DFT-LDA gives Ge₂S₂Sb₂Se₃ [Cm, No. 8] an average volume per atom of 23.5 Å³ per atom.

r2SCAN meta-GGA predicts that C₂WZr(11-20) [P-6m2, No. 187] (9.3 Å thick) has a surface energy γ of 3.37 J m⁻².

MACE-MPA-0 (machine-learned potential) gives AlBi₂In₃Sb₂ [Fmm2, No. 42] (remark: doubtful: it includes the strain energy of another functional's geometry) an excess enthalpy over a mechanical mixture of P4mm In₂SbBi and P4mm Al₂SbBi of 25.10 meV atom⁻¹.

GGA-PBE gives Ge₆PbSi₄Sn [Cm, No. 8] an excess enthalpy over a mechanical mixture of Imm2 SnSi₂Ge₃ and Imm2 PbSi₂Ge₃ of 1.518 meV atom⁻¹.

r2SCAN meta-GGA predicts that Se substituting for Sb (site 1 of 4) in Ga3AlSb4 [P3m1] (1 in 16) has a substitution energy of 0.10 eV.

Measurements on GaInO3 (P63/mmc) find a volume of 11.42 Å³/atom (diffraction). GGA-PBE predicts that GaInO₃ [R3c, No. 161] has an average volume per atom of 11.6 Å³ per atom.

SCAN gives MoTi [Cmmm, No. 65] (remark: doubtful: it includes the strain energy of another functional's geometry) a formation enthalpy of -0.06 eV/atom.

PBE+rVV10L gives an isolated sheet of S₄TaW [Pmma, No. 51] (1 ML) a theoretical Eg of 0.00 eV.

HSE06 hybrid DFT gives Ba2TiRuO6 [P4/mmm] a maximum local spin moment of 1.372 μB.

GGA-PBE gives MgCd2Zn3O6 [P3m1] a compression modulus of 109 GPa.

PBE+D3(BJ) gives a neutral S vacancy (site 5 of 7) in NbW3S7Se [P3m1] (36-atom cell) a DOS near EF (about ±0.4 eV) of 0.211 states/eV per atom.

GGA-PBE predicts that NbTaW₃(110) [I4mm, No. 107] (9.1 Å thick) has an E_vac − EF of 4.65 eV.

r2SCAN+D3(BJ) predicts that P substituting for S in ZrSSe [P63mc] (1 in 8) has a lattice constant a of 3.678 angstrom, a lattice constant c of 12.44 angstrom, a mean dopant–neighbour distance over the 3 closest atoms of 2.493 angstrom and a volumetric strain based on volume per atom of 0.983 %.

GGA-PBEsol gives an isolated sheet of C₂GeSn an electron affinity (EA) of 3.04 eV.

PBE+D3(BJ) predicts that Cl₄HfN₄Ti₃ [Cmm2, No. 35] has an average volume per atom of 17.2 Å³ per atom.

HSE06@PBE gives KSbSe₂(001) [P2/c, No. 13] (18.8 Å thick) a valence band maximum below the vacuum level of 5.32 eV.

When bulk GaP (zincblende, F-43m) is measured, the band gap is 2.27 eV (300 K, indirect). PBE+SOC gives GaP(110) (9.6 Å thick) a theoretical Eg of 0.96 eV.

PBE0@PBE gives an isolated sheet of AlCl₃ [C2/m, No. 12] (3-layer stack) an electron affinity (EA) of 1.62 eV.

PET-MAD-S 1.6+D3(BJ) (machine-learned potential) gives a phosphorus-for-selenium substitution in GeSSe [P3m1, No. 156] (substitution level 1/9) a substitution energy of 1.66 eV.

r2SCAN meta-GGA gives Co₅Nb₃Ni₃ [Cm, No. 8] a net magnetic moment μ of 0.39 μB per atom.

GGA-PBE gives the (11-20) surface of GeSiC2 [R3m] (4.7 Å film) (remark: doubtful: it includes the strain energy of another functional's geometry) a surface energy γ of 1.69 J m⁻².

HSE06@PBE predicts that GeSi₃Sn₂(100) [Imm2, No. 44] (4.1 Å layer with hydrogen surface passivation) has a theoretical direct gap Eg,dir of 2.112 eV.

WC predicts that wurtzite MgTe(10-10) (4.0 Å thick) has a valence band maximum below the vacuum level of 5.85 eV.

GGA-PBEsol gives SnWO5 [Pmc21] an average volume per atom of 13.1 Å³ per atom.

GGA-PBEsol gives the (010) surface of Hf2Ta3C5 [Immm] (6.8 Å film) a nearest-neighbor distance averaged over all atoms of 2.183 angstrom, a slab thickness between the outermost nuclei of 4.626 angstrom and a separation of the closest pair of atoms of 2.063 angstrom.

DFT-LDA gives Sn2BiSb3Te8 [Pm] an average volume per atom of 31.5 Å³ per atom.

r2SCAN meta-GGA predicts that MgGeO2 [Pnma] has an average volume per atom of 13.4 Å³ per atom.

r2SCAN meta-GGA gives a neutral tantalum monovacancy in rock-salt CTa (32-atom simulation cell, Ta-rich chemical potentials) (remark: doubtful) a formation energy of 4.02 eV.

HSE06+D3(BJ) gives a neutral Si vacancy in LuScSi2O7 [C2] (33-atom cell) a theoretical largest spacing between adjacent energy levels near the Fermi level of 3.233 eV, a theoretical highest occupied to lowest unoccupied eigenvalue gap of 2.329 eV, a net spin magnetisation per cell of 4 μB and a maximum local spin moment of 0.857 μB.

GGA-PBEsol gives a molybdenum-for-hafnium substitution (next to 2 C and 4 N) in CHf₂N [P-1, No. 2] (substitution level 1/16) a substitution energy of 2.88 eV.

GGA-PBEsol gives Hf₂N₂S [Immm, No. 71] a lattice constant a of 3.477 angstrom, a unit cell dimension b of 4.111 angstrom and a lattice constant c of 11.33 angstrom.

DFT-LDA predicts that Sb₂Se₂SnTe₂ [R-3m, No. 166] has a DOS near EF (about ±0.4 eV) of 0.398 states/eV per atom.